Computed values

pyrite-type RhTe<sub>2</sub> was studied in PET-OMAD-S (machine-learned potential), where its longitudinal acoustic velocity (polycrystalline average) equals 4.367 km s⁻¹, its transverse acoustic velocity v<sub>T</sub> in polycrystalline form equals 2.292 km s⁻¹ and its Θ<sub>D</sub> (elastic) equals 270.9 K.
Within DFT-LDA, cubic BaF<sub>2</sub> (Fm-3m) is found to have a longitudinal acoustic velocity (polycrystalline average) of 4.559 km s⁻¹, a transverse acoustic velocity v<sub>T</sub> in polycrystalline form of 2.283 km s⁻¹ and a Θ<sub>D</sub> (elastic) of 287.4 K. Experiment gives it a longitudinal speed of sound of 4.35 km/s (fluorite, polycrystal), a transverse speed of sound of 2.284 km/s (fluorite, 298 K, Hill average, pulse superposition) and a Debye temperature of 282 K (from elastic constants, ultrasonic elastic constants at low temperature).
Within PET-OMAD-S (machine-learned potential), face-centered cubic Pt is found to have a longitudinal acoustic velocity (polycrystalline average) of 3.828 km s⁻¹, a transverse acoustic velocity v<sub>T</sub> in polycrystalline form of 1.355 km s⁻¹ and a Θ<sub>D</sub> (elastic) of 185.9 K. Measurements on it find a longitudinal speed of sound of 3988 m/s, or 3.988 km/s (polycrystal, 293 K), a transverse speed of sound of 1.7 km/s and a Debye temperature of 240 K (fcc).
cubic Mg<sub>2</sub>Si was studied in GGA-PBEsol, where its longitudinal acoustic velocity (polycrystalline average) equals 7.671 km s⁻¹, its transverse acoustic velocity v<sub>T</sub> in polycrystalline form equals 4.818 km s⁻¹ and its Θ<sub>D</sub> (elastic) equals 571.8 K. In the lab, it shows a Debye temperature of 570 K (from elastic constants, resonant ultrasound).
Within GGA-PBEsol, Ni<sub>3</sub>OsAl<sub>4</sub> (Im-3m) is found to have a longitudinal acoustic velocity (polycrystalline average) of 6.189 km s⁻¹, a transverse acoustic velocity v<sub>T</sub> in polycrystalline form of 3.270 km s⁻¹ and a Θ<sub>D</sub> (elastic) of 471.9 K.
Within GGA-PBE, rock-salt PbSe (Fm-3m) (at 8 GPa) is found to have a longitudinal acoustic velocity (polycrystalline average) of 3.732 km s⁻¹, a transverse acoustic velocity v<sub>T</sub> in polycrystalline form of 1.945 km s⁻¹ and a Θ<sub>D</sub> (elastic) of 217.9 K. As measured, PbSe (Fm-3m) at ambient pressure has a longitudinal speed of sound of 3200 m/s, or 3.2 km/s (300 K, ultrasonic pulse-echo) and a transverse speed of sound of 1750 m/s, or 1.75 km/s (300 K, ultrasonic pulse-echo). As measured, PbSe (cubic, Fm-3m) at ambient pressure has a Debye temperature of 138 K (single crystal).
Within GGA-PBEsol, Ca3NSb (Pm-3m) (+1.2% uniaxial strain along [001]) is found to have a longitudinal acoustic velocity (polycrystalline average) of 5.855 km s⁻¹, a transverse acoustic velocity v<sub>T</sub> in polycrystalline form of 3.711 km s⁻¹ and a Θ<sub>D</sub> (elastic) of 431.6 K.
rocksalt ZnO (under 3 GPa pressure) was studied in PET-OMAD-S (machine-learned potential), where its longitudinal acoustic velocity (polycrystalline average) equals 6.561 km s⁻¹, its transverse acoustic velocity v<sub>T</sub> in polycrystalline form equals 3.301 km s⁻¹ and its Θ<sub>D</sub> (elastic) equals 519.3 K. As measured, ZnO (P63mc) at ambient pressure has a longitudinal speed of sound of 6350 m/s, a transverse speed of sound of 2868 m/s, or 2.868 km/s (ceramic, conventionally sintered, extrapolated to zero porosity, ultrasonic velocity) and a Debye temperature of 440 K (calorimetric, adiabatic calorimetry below 20 K).
Within GGA-PBEsol, LaPb<sub>3</sub> (Pm-3m) is found to have a longitudinal acoustic velocity (polycrystalline average) of 2.858 km s⁻¹, a transverse acoustic velocity v<sub>T</sub> in polycrystalline form of 1.517 km s⁻¹ and a Θ<sub>D</sub> (elastic) of 164.2 K.
Within GGA-PBEsol, Hf<sub>2</sub>CN (P4/mmm) is found to have a longitudinal acoustic velocity (polycrystalline average) of 6.398 km s⁻¹, a transverse acoustic velocity v<sub>T</sub> in polycrystalline form of 3.929 km s⁻¹ and a Θ<sub>D</sub> (elastic) of 567.7 K.
Within GGA-PBEsol, AlBAs<sub>2</sub> (P-4m2) ((001) plane strained biaxially by +2%) is found to have a longitudinal acoustic velocity (polycrystalline average) of 6.272 km s⁻¹, a transverse acoustic velocity v<sub>T</sub> in polycrystalline form of 3.775 km s⁻¹ and a Θ<sub>D</sub> (elastic) of 470.5 K.
CuAu-ordered GaAlN<sub>2</sub> ((001) plane strained biaxially by +1.6%) was studied in GGA-PBEsol, where its longitudinal acoustic velocity (polycrystalline average) equals 8.406 km s⁻¹, its transverse acoustic velocity v<sub>T</sub> in polycrystalline form equals 4.852 km s⁻¹ and its Θ<sub>D</sub> (elastic) equals 719.7 K.